Crystal, Space group, System, Functional, Result, experiment
MnSiN2, Cm, -3% uniaxial strain along [001], PBEsol, unit cell dimension a 4.961 Å; b-axis lattice constant 2.848 Å; lattice constant c 5.264 Å; volumetric mass density 4.959 g/cm³; average nearest-neighbor distance ⟨d_NN⟩ 1.762 Å; min. Si–1NN distance 1.690 Å, "unstrained MnSiN2 (β-NaFeO2 type, Pna21): density = 4.22 g/cm³ (directly measured, not X-ray)"
Ga7BAs8, #6, -, r2SCAN, unit cell dimension a 6.452 Å; b-axis lattice constant 7.844 Å; lattice constant c 6.772 Å; volumetric mass density 5.321 g/cm³; average nearest-neighbor distance ⟨d_NN⟩ 2.333 Å; conventional-cell β 90.02 deg, -
CdZn4S5, #160, -, PBEsol, unit cell dimension a 3.841 Å; lattice constant c 47.58 Å; volumetric mass density 4.377 g/cm³; average nearest-neighbor distance ⟨d_NN⟩ 2.335 Å, -
In2AlGaPAs3, #160, -, PBE, unit cell dimension a 4.168 Å; lattice constant c 41.09 Å; volumetric mass density 4.690 g/cm³; average nearest-neighbor distance ⟨d_NN⟩ 2.517 Å, -
In3AlP3As, #156, under uniaxial strain of +1.5% in the [0001] direction, r2SCAN, unit cell dimension a 4.109 Å; lattice constant c 13.80 Å; volumetric mass density 4.440 g/cm³; average nearest-neighbor distance ⟨d_NN⟩ 2.506 Å; min. In–1NN distance 2.545 Å; d_max from In to its first coordination shell 2.653 Å, -
SnSi2, #156, -, PBE, unit cell dimension a 4.147 Å; lattice constant c 10.19 Å; volumetric mass density 3.828 g/cm³; average nearest-neighbor distance ⟨d_NN⟩ 2.490 Å, -
H2PbFe2As2O10, C2/m, spins ferromagnetic, PBE, unit cell dimension a 9.278 Å; b-axis lattice constant 6.287 Å; lattice constant c 7.728 Å; volumetric mass density 5.101 g/cm³; average nearest-neighbor distance ⟨d_NN⟩ 1.628 Å; conventional-cell β 114.4 deg, "H2PbFe2As2O10 (C2/m): a = 9.066, b = 6.286, c = 7.564 Å (X-ray structure refinement, on the paper's own axes); H2PbFe2As2O10 (carminite, Cccm): density = 5.22 g/cm³"
ferric oxychloride (FeOCl), #13, under uniaxial strain of -0.5% in the [100] direction, rVV10, unit cell dimension a 3.393 Å; b-axis lattice constant 7.811 Å; lattice constant c 4.952 Å; volumetric mass density 3.669 g/cm³; average nearest-neighbor distance ⟨d_NN⟩ 2.066 Å; min. Cl–1NN distance 2.368 Å, "unstrained FeOCl (Pmmn): density = 3.606 g/cm³ (single crystal, X-ray density)"
MgCd3Zn2O6, #156, -, PBEsol, unit cell dimension a 3.402 Å; lattice constant c 16.75 Å; volumetric mass density 5.819 g/cm³; average nearest-neighbor distance ⟨d_NN⟩ 2.048 Å, -
PbSnSTe, Pmmn, -, PBE, unit cell dimension a 4.361 Å; b-axis lattice constant 6.247 Å; lattice constant c 8.773 Å; volumetric mass density 6.748 g/cm³; average nearest-neighbor distance ⟨d_NN⟩ 2.994 Å; min. S–1NN distance 2.892 Å, -
MoRuSe2Te2, #10, under an applied pressure of 1 GPa, PBE, unit cell dimension a 5.533 Å; b-axis lattice constant 3.632 Å; lattice constant c 6.453 Å; volumetric mass density 7.824 g/cm³; average nearest-neighbor distance ⟨d_NN⟩ 2.560 Å; min. Te–1NN distance 2.610 Å, -
palladium ditelluride (PdTe2), #164, -, PBEsol, unit cell dimension a 4.034 Å; lattice constant c 5.086 Å; volumetric mass density 8.376 g/cm³; average nearest-neighbor distance ⟨d_NN⟩ 2.697 Å; min. Te–1NN distance 2.697 Å; d_max from Te to its first coordination shell 2.697 Å, "a = 4.037, c = 5.132 Å (merenskyite), density = 8.33 g/cm³ (Cd(OH)2 (C6) type, single crystal, pycnometry)"
Zn4S3O, Cm, -, PBEsol, unit cell dimension a 13.47 Å; b-axis lattice constant 3.668 Å; lattice constant c 6.295 Å; volumetric mass density 4.506 g/cm³; average nearest-neighbor distance ⟨d_NN⟩ 2.152 Å; conventional-cell β 117.7 deg, -
Mn2Fe2CoNi3, #99, under an applied pressure of 5 GPa, PBEsol, unit cell dimension a 2.413 Å; lattice constant c 14.07 Å; volumetric mass density 9.256 g/cm³; average nearest-neighbor distance ⟨d_NN⟩ 2.402 Å; min. Ni–1NN distance 2.413 Å; d_max from Ni to its first coordination shell 2.479 Å, -
FeCo2Pt, #8, under uniaxial strain of +0.75% in the [001] direction, PBE, unit cell dimension a 8.933 Å; b-axis lattice constant 5.268 Å; lattice constant c 6.404 Å; volumetric mass density 12.20 g/cm³; average nearest-neighbor distance ⟨d_NN⟩ 2.547 Å; min. Co–1NN distance 2.513 Å, -
LiAlPI, #186, biaxially strained by +2% in the (0001) plane, PBEsol, unit cell dimension a 4.336 Å; lattice constant c 13.08 Å; volumetric mass density 2.991 g/cm³; average nearest-neighbor distance ⟨d_NN⟩ 2.440 Å; min. Li–1NN distance 2.508 Å; d_max from Li to its first coordination shell 2.508 Å, -
Mn3FeCr8O16, Cm, -, PBE+U, unit cell dimension a 10.46 Å; b-axis lattice constant 6.096 Å; lattice constant c 10.46 Å; conventional-cell β 108.8 deg, -
WMoN2, #194, -, PBE, unit cell dimension a 2.852 Å; lattice constant c 11.51 Å; volumetric mass density 12.60 g/cm³; average nearest-neighbor distance ⟨d_NN⟩ 2.176 Å, -
TaNbSb2O10, #6, biaxially strained by -2.4% in the (001) plane, PBEsol, unit cell dimension a 6.589 Å; b-axis lattice constant 3.732 Å; lattice constant c 7.787 Å; volumetric mass density 6.092 g/cm³; average nearest-neighbor distance ⟨d_NN⟩ 1.921 Å; min. Nb–1NN distance 1.863 Å, -
caesium auride (CsAu), #221, -, PBEsol, unit cell dimension a 4.173 Å; volumetric mass density 7.539 g/cm³; average nearest-neighbor distance ⟨d_NN⟩ 3.614 Å, "a = 4.262 Å (CsCl type), density = 7.065 g/cm³ (CsCl type)"
W3GeSi5, #42, -, PBEsol, unit cell dimension a 4.555 Å; b-axis lattice constant 13.66 Å; lattice constant c 7.875 Å; volumetric mass density 10.36 g/cm³; average nearest-neighbor distance ⟨d_NN⟩ 2.592 Å; min. Ge–1NN distance 2.613 Å, -
LiNbNCl, #187, -, PBE+D3(BJ), unit cell dimension a 3.058 Å; lattice constant c 12.53 Å; volumetric mass density 4.889 g/cm³; average nearest-neighbor distance ⟨d_NN⟩ 2.238 Å; min. Cl–1NN distance 2.568 Å; d_max from Cl to its first coordination shell 2.568 Å, -
FeNbSe4, P2/m, at 3 GPa, rev-vdW-DF2, unit cell dimension a 5.659 Å; b-axis lattice constant 3.403 Å; lattice constant c 5.932 Å; volumetric mass density 6.755 g/cm³; average nearest-neighbor distance ⟨d_NN⟩ 2.445 Å; min. Fe–1NN distance 2.409 Å, -
Ti2W2Cu, #8, under uniaxial strain of -1% in the [010] direction, PBEsol, unit cell dimension a 9.627 Å; b-axis lattice constant 3.202 Å; lattice constant c 6.818 Å; volumetric mass density 11.61 g/cm³; average nearest-neighbor distance ⟨d_NN⟩ 2.643 Å; min. Ti–1NN distance 2.664 Å, -